Simulation summary

compound & symmetry & case & theory & V/N [Å³ per atom] & measured \\
\hline
ZrTe2 & P6_3mc, No. 186 & - & r2SCAN+D3(BJ) & 31.5 & - \\
TiWNi2Si2 & P2_1/m, No. 11 & at 7.5 GPa & DFT-PBEsol & 12.2 & - \\
ordered Hf0.25Ti0.75O2 & P2, No. 3 & - & PET-OMAD-S (machine-learned potential) & 10.6 & - \\
tetragonal SrRuO3 & I4/mcm, No. 140 & -1.2% biaxial strain in the (100) plane & PET-OMat-S (machine-learned potential) & 12.3 & unstrained SrRuO3 (Pnma): volume 12.08 Å³/atom (diffraction) \\